Computed values

NiAlSb (#164) by r²SCAN+rVV10 -> volume 18.5 Å³/atom
MgPdCu (#11) by r2SCAN -> formation energy -0.45 eV/atom
AlGeO$_3$ (#162) by r2SCAN -> net magnetic moment 0.00 μB/atom
InMo$_3$N$_5$ (#63) by r2SCAN -> density 7.81 g/cm³, energy above competing phases 110 meV/atom, cohesive energy 5.15 eV/atom, states at Fermi level 0.06 per eV per atom
MgNi$_2$CoO$_6$ (#146) by r²SCAN+U -> bulk modulus 198 GPa
V$_4$MnNiIrSn (#47) by r2SCAN -> volume 14.2 Å³/atom
NiSc2O5 (C2/m) by r²SCAN+U -> formation energy -2.72 eV/atom
Pt3Ge2 (Cmcm), (130) surface by r2SCAN -> work function 5.00 eV
AgCuHgSiS$_4$ (#82) by HSE06 -> theoretical least direct gap 1.46 eV
Ta2Ni8Cu2Zn5Al3 (P4/mmm) by r2SCAN -> bulk modulus 168 GPa
Co2FeSbO6 (R3) by r²SCAN+U -> bulk modulus 180 GPa
Cr$_2$ZnN (#194) by r2SCAN -> density 6.59 g/cm³, energy above competing phases 97 meV/atom, cohesive energy 3.69 eV/atom, states at Fermi level 0.34 per eV per atom
Fe$_2$Pd$_3$CuAl$_6$ (#71) by r2SCAN -> net magnetic moment 0.00 μB/atom
rhombohedral Ni2SnRuO6 (No. 146) by r²SCAN+U+rVV10 -> largest atomic moment 1.66 μB, lead of parallel spins over the best other order -81 meV per magnetic atom
Ti$_4$Ta (#2) by r2SCAN -> net magnetic moment 0.00 μB/atom
Cs4SnTe4 (I-42m) by AFQMC on the volume (with the RPA's size correction and r²SCAN+rVV10's curve) -> volume by AFQMC 49.54 Å³ per atom, bulk modulus by AFQMC 14 GPa
alpha-SnO (P4/nmm) by r2SCAN -> theoretical least direct gap 2.36 eV; vs experiment: smallest direct gap = 2.5 eV
TeS$_2$ (#19), (110) surface by r²SCAN+D4 (remark: perhaps lowered by a distortion) -> surface energy 0.18 J/m2
BiSnF$_5$ (#99) by r²SCAN+rVV10 -> density 6.67 g/cm³, energy above competing phases 106 meV/atom, cohesive energy 3.96 eV/atom
Y$_7$Mg$_2$H$_{10}$ (#139), (109) surface by r2SCAN -> surface energy 0.98 J/m2
Ca2SiO4 (Cm) by r2SCAN -> bulk modulus 101 GPa; vs experiment: Ca2SiO4 (P21/c): bulk modulus = 103 GPa (powder)
SrLaCrRuO$_6$ (#4) by HSE06 -> theoretical least direct gap 2.05 eV
BP (Pa-3) by r2SCAN -> formation energy -0.11 eV/atom; vs experiment: BP (cubic, F-43m): formation enthalpy = -27.6 kcal/mol (298 K)
Cu$_4$FeTiO$_6$ (#1) by r²SCAN+U -> formation energy -1.51 eV/atom
rhombohedral BiAl3Te3 (No. 166) by r²SCAN+rVV10 -> net magnetic moment 0.00 μB/atom
TiAg$_4$ (#87), (301) surface by r2SCAN -> work function 3.90 eV
CuTaO$_3$ (#167) by HSE06 -> theoretical least direct gap 2.14 eV, theoretical band gap with spin-orbit coupling 2.06 eV; vs experiment: band gap = 2.23 eV (powder, diffuse reflectance)
Bi$_2$CoO$_5$ (#12) by r²SCAN+U+rVV10 (remark: the magnetic order is undecided) -> largest atomic moment 1.43 μB, magnetisation 0.19 T, size of the spin polarisation at Fermi level 18 %, lead of parallel spins over the best other order 3 meV per magnetic atom
CaPt$_5$In$_2$ (#139) by r2SCAN -> theoretical band gap 0.00 eV
ErZrSbO5 (No. 61), no spin by r²SCAN+rVV10 -> density 6.64 g/cm³
NiRh$_7$S$_{12}$ (#1) by r2SCAN -> density 6.18 g/cm³, energy above competing phases 22 meV/atom, cohesive energy 4.49 eV/atom, states at Fermi level 0.15 per eV per atom
Cr$_2$SiO$_4$ (#121) by r²SCAN+U -> largest atomic moment 3.01 μB, magnetisation 0.00 T, lead of parallel spins over the best other order -126 meV per magnetic atom